Calculated properties

formula; symmetry; system; method; remark; static k value; observed
CuAlO2; #194; on the lattice of CuGaO2; PBEsol; -; 10.1; unstrained CuAlO2 (R-3m): static permittivity = 9.3 (single crystal, in the basal plane, infrared reflectance and fringe fit)
Mg3ZnO4; #215; -0.5% biaxial strain in the (001) plane; PBE; -; 6.7; -
w-BN; #186; -0.8% uniaxial strain along [11-20]; PBE; -; 6.9; unstrained BN (phase not stated): static permittivity = 7.1
HInO2; #31; -1.2% biaxial strain in the (001) plane; PBE; -; 11.6; -
B1 LiCl; -; -; PBEsol; -; 11.4; static permittivity = 11.86 (293 K)
vacancy-ordered double perovskite Cs2TeCl6; -; +1% biaxial strain in the (001) plane; PBEsol; -; 7.5; -
CdCl2; #166; +1% biaxial strain in the (0001) plane; PBE+D3(BJ); -; 7.2; -
rhombohedral Al4C3; R-3m; +4.5% biaxial strain in the (11-20) plane, other dimensions held; PBEsol; -; 22.4; -
Sn2S3Se; P3m1; -; PBE+D3(BJ); doubtful; 16.5; -
Sc2InN3; #71; +2.4% biaxial strain in the (001) plane; PBEsol; -; 56.4; -
rhombohedral BaTiO3; -; +3% biaxial strain in the (0001) plane, other dimensions held; PBE; -; 26.5; unstrained BaTiO3 (trigonal perovskite, R3m): static permittivity = 500 (173 to 203 K, approximate, below 100 MHz)
α-cristobalite SiO2; -; -; PBEsol; -; 4.0; static permittivity = 3.81 (cristobalite, ceramic, microwave frequency)
ZnSe; P6222; -; PBEsol; doubtful; 16.8; ZnSe (F-43m): static permittivity = 9.1 (clamped)
SnS2; Fd-3m; +2% uniaxial strain along [110], other dimensions held; PBEsol; doubtful; 13.8; unstrained SnS2 (P-3m1): static permittivity = 6.2 (along c, infrared reflectivity)
HfSiC2; P63mc; -; PBEsol; doubtful; 18.8; -
GaAlN2; P3m1; on the lattice of InAlN2; PBEsol; -; 12.4; -
CaCl2-type CaBr2; -; -; PBE+D3(BJ); -; 7.4; -
4H-SiC; -; at 12 GPa, started as P63mc (form 1); PBEsol; -; 10.4; SiC (4H, P63mc) at ambient pressure: static permittivity = 10
TiSiC2; #156; +2% biaxial strain in the (0001) plane; PBE; doubtful; 23.1; -
ZrSiC2; #156; +3% uniaxial strain along [1-100]; PBE; doubtful; 22.2; -
CsCaH3; #221; -1% biaxial strain in the (111) plane; r2SCAN+D4; -; 8.2; -
zinc-blende SiGe; #216; -; LDA; -; 14.9; -
ZrSnO4; Cmmm; -; PBE; -; 21.0; -
Mg8S5Se3; #156; -; PBEsol; -; 7.0; -